First-principles data

1. CrReO6 (P4mm): r2SCAN+rVV10 volume 13.0 Å³ per atom
2. Ge2OF5 (C2/m): LAK mean electron mass 0.56 electron masses
3. PtFe5 (Cmmm): DFT-PBE net moment 2.31 μB per atom
4. In2GaNAs2 (P3m1), external pressure of 6 GPa: DFT-PBE lattice constant a 3.867 Å, lattice constant c 9.921 Å, density 5.988 g/cm³, mean distance to the nearest neighbour 2.341 Å, shortest distance from Ga to its first shell of neighbours 2.270 Å, longest distance from Ga to its first shell of neighbours 2.429 Å
5. Na6S5O (P31m), -1.5% biaxial strain parallel to (0001): DFT-PBEsol (remark: without LO-TO splitting) top optical phonon 680 cm⁻¹
6. Na2AgBi3S6 (C2/m): DFT-r2SCAN hole mass (harmonic mean over directions) 0.514 m_e
7. TiTaSi2 (P-6m2): DFT-PBE (remark: without LO-TO splitting) top optical phonon 405 cm⁻¹
8. GaAl7 (Cmmm), -1% strain applied along the [010] axis: DFT-PBEsol lattice constant b 11.26 Å, density 3.288 g/cm³
9. TaPtTe4 (P2/m): PET-MAD-S 1.6 (machine-learned potential) (remark: doubtful: it includes the strain energy of another functional's geometry) energy of formation -0.31 eV per atom
10. 6H-SiC (P63mc), +1% biaxial strain in the (10-10) plane: PET-OMat-S (machine-learned potential) volume 10.7 Å³ per atom [measured: unstrained SiC (6-layer polytype, P63mc): volume = 10.36 Å³/atom (diffraction)]
11. Mn3Cu3ZnAl5 (P4mm): PET-OMat-S (machine-learned potential) elastic constant C44 99.98 GPa
12. beta-silicon nitride (P6_3/m): DFT-PBE mean electron mass 0.50 electron masses [measured: Si3N4 (amorphous): electron mass = 0.5 m_e (film, approximate value)]
13. Zr2S3Se (P3m1): GW (G0W0 from PBE) theoretical band gap 1.16 eV
14. GeSiO4 (Cmmm): DFT-PBE theoretical band gap 3.10 eV
15. TaNb2CN2 (P-6m2): DFT (LDA) energy of formation -1.32 eV per atom
16. 2H-tungsten disulphide (P6_3/mmc), -2.25% strain applied along the [11-20] axis: rVV10 hole mass (harmonic mean over directions) 0.712 m_e, energy relative to the unstrained cell 6.746 meV/atom, uniaxial stress, positive in tension -5.231 GPa [measured: WS2 (single layer, P63/mmc): hole mass = 0.4 m_e (monolayer, film, 110 K, ARPES)]